When ZrMo$_3$CN$_3$ (P3m1) (on the lattice of TiMo3CN3) is calculated with DFT (PBEsol), the electronic density of states near the Fermi level (within about 0.2 eV) is 0.366 states/eV per atom. We ran M06-SX on In$_5$P$_4$Sb (Imm2) and found that its computed energy gap is 0.69 eV. When Br2Cs4FH (P2/m) is calculated with DFT (PBEsol), the bulk modulus is 13 GPa. We ran hybrid DFT (HSE06) on LiInF4 (Cmmm) (on the lattice of LiGaF4) and found that its computed direct gap E$_g$,dir is 7.412 eV. When MgSO4 (Pmn21) is calculated with r²SCAN+D4 (remark: doubtful: it includes the strain energy of another functional's geometry), the total-energy difference E − E_Cmcm is 26.75 meV atom⁻¹. When TiPdGe (F-43m) is calculated with DFT (PBEsol), the average volume per atom is 17.0 Å³ per atom. In experiments on TiPdGe (P-62m), the volume is 15.52 Å³/atom (293 K, diffraction). When GaIn3PAs3 (Pmm2) is calculated with AM05, the average volume per atom is 26.2 Å³ per atom. We ran vdW-DF2 on AuBS$_2$ (I-42d) and found that its formation enthalpy is -0.13 eV/atom.